half-Heusler AuScSn by PET-OMat-S (machine-learned potential) => lattice thermal conductivity (κxx + κyy + κzz)/3 at 300 K 7.953 W/mK, directionally averaged lattice thermal conductivity at 300 K without isotope scattering 8.010 W/mK; vs measured: thermal conductivity 11 W/(m K) (polycrystal, 295 K, less the electrons' part, flash diffusivity with Dulong-Petit heat capacity)
cubic CdF₂, under uniaxial strain of -1% in the [001] direction by PET-MAD-S 1.6 (machine-learned potential) => lattice thermal conductivity (κxx + κyy + κzz)/3 at 300 K 4.853 W/mK, phonon thermal conductivity perpendicular to the c-axis at 300 K 4.767 W/mK, lattice contribution to the c-axis thermal conductivity at 300 K 5.025 W/mK, directionally averaged lattice thermal conductivity at 300 K without isotope scattering 4.870 W/mK; vs measured: unstrained CdF2 (Fm-3m): thermal conductivity 4.4 W/(m K) (300 K, steady-state longitudinal heat flow), thermal conductivity 4.3 W/(m K) (300 K)
rock-salt SrTe [Fm-3m, no. 225] by PET-MAD-S 1.6+D3(BJ) (machine-learned potential) => lattice thermal conductivity (κxx + κyy + κzz)/3 at 300 K 10.81 W/mK, directionally averaged lattice thermal conductivity at 300 K without isotope scattering 11.17 W/mK
layered perovskite O₄Sr₂Ti, (001) plane strained biaxially by -2% by PET-MAD-S 1.6 (machine-learned potential) => lattice thermal conductivity (κxx + κyy + κzz)/3 at 300 K 7.338 W/mK, phonon thermal conductivity perpendicular to the c-axis at 300 K 8.422 W/mK, lattice contribution to the c-axis thermal conductivity at 300 K 5.168 W/mK, directionally averaged lattice thermal conductivity at 300 K without isotope scattering 7.371 W/mK; vs measured: O4Sr2Ti (I4/mmm): thermal conductivity 2.9 W/(m K) (film, 200 nm, along c, 295 K, time-domain thermoreflectance)
Bi₂Mg₂Sr [P-3m1, no. 164] by PET-OMAD-S (machine-learned potential) => lattice thermal conductivity (κxx + κyy + κzz)/3 at 300 K 3.579 W/mK, phonon thermal conductivity perpendicular to the c-axis at 300 K 3.485 W/mK, lattice contribution to the c-axis thermal conductivity at 300 K 3.766 W/mK, directionally averaged lattice thermal conductivity at 300 K without isotope scattering 3.596 W/mK
zinc-blende ZnS [F-43m], at 1.5 GPa by PET-OMAD-S (machine-learned potential) => lattice thermal conductivity (κxx + κyy + κzz)/3 at 300 K 45.50 W/mK, directionally averaged lattice thermal conductivity at 300 K without isotope scattering 54.13 W/mK; vs measured: ZnS (cubic, F-43m): thermal conductivity 27 W/(m K) (single crystal, undoped)
half-Heusler NiSbSc [F-43m, no. 216], (111) plane strained biaxially by -0.5% by PET-OMat-S (machine-learned potential) => lattice thermal conductivity (κxx + κyy + κzz)/3 at 300 K 12.89 W/mK, phonon thermal conductivity perpendicular to the c-axis at 300 K 13.02 W/mK, lattice contribution to the c-axis thermal conductivity at 300 K 12.62 W/mK, directionally averaged lattice thermal conductivity at 300 K without isotope scattering 13.28 W/mK; vs measured: unstrained NiSbSc (F-43m): thermal conductivity 8.1 W/(m K) (295 K, measured total)
AsB₂Sb [P-4m2, no. 115], under 12 GPa by PET-OMat-S (machine-learned potential) => lattice thermal conductivity (κxx + κyy + κzz)/3 at 300 K 326.1 W/mK, phonon thermal conductivity perpendicular to the c-axis at 300 K 365.5 W/mK, lattice contribution to the c-axis thermal conductivity at 300 K 247.3 W/mK, directionally averaged lattice thermal conductivity at 300 K without isotope scattering 397.0 W/mK